{"compound": "CrSiTe₃", "space_group": "R3̄", "method": "DFT (LDA)", "largest local spin magnetic moment μ_spin [μB]": 2.826, "hole effective mass (harmonic mean over directions) [m_e]": 0.988, "measured": "ordered moment 2.8 μB (rhombohedral van der Waals layered, single crystal, for Cr, 2 K, isothermal magnetization)"}
{"compound": "Co2NiCu2", "space_group": "P3m1", "method": "DFT-PBEsol", "largest local spin magnetic moment μ_spin [μB]": 1.616}
{"compound": "Gd₂LuScO₆", "space_group": "P2₁/c", "method": "RPBE+U", "largest local spin magnetic moment μ_spin [μB]": 6.836}
{"compound": "YMn2O4", "space_group": "C2/c", "method": "DFT-PBE", "remark": "not the ground state", "largest local spin magnetic moment μ_spin [μB]": 4.388}
{"compound": "CrBr₃", "system": "sheet", "method": "WC", "largest local spin magnetic moment μ_spin [μB]": 2.831}
{"compound": "Sc₂MnSe₄", "space_group": "I4₁/amd", "method": "DFT-r2SCAN", "largest local spin magnetic moment μ_spin [μB]": 4.395, "measured": "Sc2MnSe4 (Fd-3m): ordered moment 3.57 μB (for Mn, 1.25 K, neutron powder diffraction)"}
{"compound": "alpha-NaFeO2", "space_group": "R-3m", "system": "(11-20) surface, 7.6 Å film", "method": "DFT-r2SCAN", "remark": "not the ground state", "largest local spin magnetic moment μ_spin [μB]": 3.927}
{"compound": "Cr₂O₃", "space_group": "R3̄c", "method": "DFT-r2SCAN", "largest local spin magnetic moment μ_spin [μB]": 2.291, "measured": "ordered moment 2.76 μB (corundum, for Cr, extrapolated to 0 K)"}
{"compound": "TiGaCl₆", "space_group": "R3", "system": "sheet, thickness of 2 layers", "method": "rVV10", "largest local spin magnetic moment μ_spin [μB]": 0.634}
{"compound": "YNbO4", "space_group": "P2/c", "system": "Zr substituting for Y, 1 in 4", "method": "DFT-PBEsol", "remark": "doubtful: differences from other cells or methods may come from unequal k-meshes, smearings or other settings", "largest local spin magnetic moment μ_spin [μB]": 0.209}
{"compound": "MnPtSeS₃", "system": "sheet", "method": "PBE+U", "largest local spin magnetic moment μ_spin [μB]": 3.473}
{"compound": "CdCl2-type CoCl₂", "system": "sheet, thickness of 2 layers", "method": "HSE03", "largest local spin magnetic moment μ_spin [μB]": 2.686}
{"compound": "Nb₂ZrTiO₈", "space_group": "I4/mmm", "method": "WC", "largest local spin magnetic moment μ_spin [μB]": 0.509}
{"compound": "HfZrV₂H₈", "space_group": "R3̄m", "method": "LAK", "remark": "doubtful", "largest local spin magnetic moment μ_spin [μB]": 1.756}
{"compound": "NaLiCr2F8", "space_group": "Immm", "method": "DFT-r2SCAN", "largest local spin magnetic moment μ_spin [μB]": 2.362}
{"compound": "H₄MnO₂Cl₂", "space_group": "C2/m", "method": "DFT-HSE06", "largest local spin magnetic moment μ_spin [μB]": 4.604}
{"compound": "CsNiCl₃", "space_group": "P6₃/mmc", "method": "rVV10+U", "largest local spin magnetic moment μ_spin [μB]": 1.650, "measured": "ordered moment 0.9 μB (for Ni, neutron diffraction)"}
{"compound": "Sr₂LaRuO₆", "space_group": "R3̄", "system": "Ca substitutional on La, on 1 of 4 sublattice sites", "method": "DFT-PBEsol", "remark": "not the ground state", "largest local spin magnetic moment μ_spin [μB]": 1.377}
{"compound": "Eu₄ClF₇", "space_group": "P4̄3m", "method": "DFT-PBE", "largest local spin magnetic moment μ_spin [μB]": 6.827}
{"compound": "CoAl2O4", "space_group": "Fd-3m", "method": "DFT-PBEsol", "largest local spin magnetic moment μ_spin [μB]": 2.305, "measured": "ordered moment 2.4 μB (spinel, powder, for Co, 1.6 K, zero-field 59Co NMR with measured hyperfine coupling)"}
{"compound": "HfTaTiRuO8", "space_group": "P-1", "method": "DFT-r2SCAN", "largest local spin magnetic moment μ_spin [μB]": 0.830}
{"compound": "AuCrS₂", "space_group": "R3̄m", "method": "DFT-PBEsol", "largest local spin magnetic moment μ_spin [μB]": 2.771}
{"compound": "MgHgS2", "space_group": "R3m", "system": "N substituting for S (next to 1 Hg and 3 Mg), under +1.5% of biaxial strain in the (0001) plane ({111} on the underlying cubic axes), 25% N", "method": "AM05", "remark": "doubtful: differences from other cells or methods may come from unequal k-meshes, smearings or other settings", "largest local spin magnetic moment μ_spin [μB]": 0.771}
{"compound": "LuYAl₂O₆", "space_group": "Imm2", "system": "Zr substitutional on Lu, on 1 of 4 sublattice sites", "method": "DFT-PBE", "remark": "doubtful", "largest local spin magnetic moment μ_spin [μB]": 0.350}